Simulation summary

Al2PSb in R3m, No. 160 (+3.6% shear strain between [1-100] and [11-20]) was studied in SevenNet-l3i5+D3(BJ) (machine-learned potential) (remark: without LO-TO splitting), where its highest phonon wavenumber at q = 0 (without LO–TO splitting) equals 395 cm^-1.
Experimentally, NaNO3 (R-3c) has a highest zone-centre phonon of 1384 cm⁻¹ (powder, film, micro-Raman). nitratine (NaNO3) in R-3c, No. 167 (at 6 GPa) was studied in PET-OMat-S (machine-learned potential) (remark: without LO-TO splitting), where its highest phonon wavenumber at q = 0 (without LO–TO splitting) equals 1416 cm^-1.